Computed values

Crystal, Symmetry, Case, measured, Functional, Volume [Å³ per atom]
Cd3HgS2Te2, "P3m1, No. 156", -, -, GGA-PBEsol, 29.3
A15 AuV3, -, -, AuV3 (Pm-3m): volume = 15.57 Å³/atom (diffraction), SG4, 13.9
delafossite AlCuO2, "R-3m, No. 166", -0.8% uniaxial strain along [11-20], unstrained AlCuO2 (R-3m): volume = 10.04 Å³/atom (diffraction), PET-OMat-S (machine-learned potential), 10.1
Hg3SSe2, "P31m, No. 157", -, -, r²SCAN, 28.4
ScZrRhCu, F-43m, +1.5% biaxial strain in the (001) plane, -, HSE, 17.5
MgIn3Ga2O8, Imm2, -, -, GGA-PBEsol, 12.3
wurtzite HgSe, -, -, HgSe (F-43m): volume = 28.15 Å³/atom (diffraction), PET-OMAD-S (machine-learned potential), 28.8
SnPt2Mg4Ge, "P-6m2, No. 187", -, -, PET-MAD-S 1.6 (machine-learned potential), 18.7
SrZn2Ge2, P-3m1, -, -, r²SCAN, 22.7
MoTa2Ti, "F-43m, No. 216", -, -, PET-OMat-S (machine-learned potential), 17.2
PdWTi2, "Immm, No. 71", -, -, EAM (force field), 17.0
Sn2Co, "I4/mcm, No. 140", -, volume = 18.42 Å³/atom (diffraction), r²SCAN, 18.0
C5Bi4, "R3c, No. 161", -, -, r²SCAN+D3(BJ), 18.5
monoclinic ZrO2, "P21/c, No. 14", -, volume = 11.74 Å³/atom (diffraction), WC, 11.7
Ba2SeH2, P-3m1, -, -, PBE0-1/3, 27.1
ordered ZnS0.4Se0.6, "Imm2, No. 44", -2.4% uniaxial strain along [010], -, r²SCAN, 21.2
ordered Hg0.25Zn0.75Te, "P-43m, No. 215", -, -, PET-OMAD-S (machine-learned potential), 29.6
Ca2MgO3, P-3m1, -, -, SevenNet-0 (machine-learned potential), 12.6
AuCa2Sb, "Fm-3m, No. 225", -, -, LDA, 24.3
Al3Os4Si, "P4/mmm, No. 123", -, -, r²SCAN, 13.2
LaAlIn2O6, R-3, -, -, HSE, 13.8
AlIn3As3Sb, "R3m, No. 160", -, -, LDA, 27.8
tetragonal YC2, -, +1% biaxial strain in the (001) plane, unstrained YC2 (I4/mmm): volume = 13.95 Å³/atom (diffraction), GGA-PBEsol, 13.7
Mg4RhNi, I422, -, -, LDA, 16.9